First-principles data

cubic HfRh in No. 221; PET-MAD (a learned potential that was trained on r²SCAN), at its own relaxed structure and not DFT's; E_form -0.88 eV/atom; vs measured: formation enthalpy -191.6 kJ/mol (experimental value quoted from Topor and Kleppa)
CeCoIn5 in P4/mmm; RPBE; E_form -0.24 eV/atom
xenotime TbPO4; DFT-LDA; E_form -3.41 eV/atom; vs measured: formation enthalpy -3.401 eV/atom (powder, 298.15 K, oxide-melt solution calorimetry)
alpha-P4S3; r²SCAN; E_form -0.17 eV/atom; vs measured: formation enthalpy -154.4 kJ/mol (orthorhombic, 298 K)
GaBr3 in P21/c; DFT-LDA; E_form -0.74 eV/atom; vs measured: GaBr3 (phase not stated): formation enthalpy -386.6 kJ/mol (298 K)
rhombohedral ScCl3 in No. 148; HSE; E_form -2.32 eV/atom; vs measured: formation enthalpy -925.7 kJ/mol
spinel ZnCr2Se4; r²SCAN0; E_form -1.02 eV/atom
orthorhombic InI in No. 63; r²SCAN+D3; E_form -0.53 eV/atom; vs measured: formation enthalpy -27.8 kcal/mol, or -0.603 eV/atom (298 K)
Cs2TeI6 in Fm-3m; vdW-DF2; E_form -0.87 eV/atom
Pb5Ge3O11 in P3; r²SCAN+D3; E_form -1.58 eV/atom
CsCl-type TmAu in No. 221; MS2; E_form -0.87 eV/atom
rhombohedral LiSn2As2 in No. 166; HSEsol; E_form -0.28 eV/atom
B2 YIr in Pm-3m; r²SCAN; E_form -0.86 eV/atom; vs measured: formation enthalpy -132 kJ/mol, or -0.683 eV/atom (powder, direct synthesis calorimetry at 1473 K)
hexagonal Cs3As in No. 185; GGA-PBEsol; E_form -0.31 eV/atom
B2 ZrRu; optB88-vdW; E_form -0.69 eV/atom; vs measured: formation enthalpy -137 kJ/mol (calorimetry)
alpha-TiPt; HSE06, corrected for spin-orbit coupling; E_form -1.03 eV/atom
chalcostibite CuSbS2 in Pnma; r²SCAN; E_form -0.32 eV/atom; vs measured: formation enthalpy -119 kJ/mol (298 K, EMF)
trigonal Pd2In3 in No. 164; HSE; E_form -0.65 eV/atom; vs measured: formation enthalpy -285 kJ/mol (at 300 K, by direct drop calorimetry)
tetragonal K2Ce(PO4)2 in No. 141; BEEF-vdW; E_form -2.58 eV/atom
α-Na2B4O7 in No. 2; vdW-DF-cx; E_form -2.42 eV/atom; vs measured: formation enthalpy -2.623 eV/atom (β, triclinic)
hexagonal CaTa4O11 in No. 182; HSE06+D3; E_form -3.03 eV/atom
orthorhombic Pb3(B3O7)(NO3) in No. 62; PBE0; E_form -1.64 eV/atom
monoclinic CoPS3 in No. 12; r²SCANh; E_form -0.49 eV/atom
Zr3Al in Pm-3m; HSE; E_form -0.29 eV/atom
MoPt in Pmma; RPBE; E_form -0.32 eV/atom
orthorhombic Cs2CdGe3Se8 in No. 19; GGA-PBE; E_form -0.65 eV/atom
orthorhombic Bi2Fe4O9 in No. 55; r²SCANh; E_form -1.64 eV/atom
zvyagintsevite (Pd3Pb); revPBE; E_form -0.28 eV/atom; vs measured: formation enthalpy -118.4 kJ/mol (high-temperature direct synthesis calorimetry)
rock-salt CaO in Fm-3m; MS2; E_form -3.02 eV/atom; vs measured: formation enthalpy -634.26 kJ/mol (lime, 298 K)
α-LiIO3; r²SCAN; E_form -1.00 eV/atom; vs measured: formation enthalpy -1.04 eV/atom (298 K)
rock-salt NaF in Fm-3m; OFR2; E_form -2.69 eV/atom; vs measured: formation enthalpy -576.5 kJ/mol (rocksalt, 298 K)
ThSi2-type BaGe2 in No. 141; BLYP; E_form -0.50 eV/atom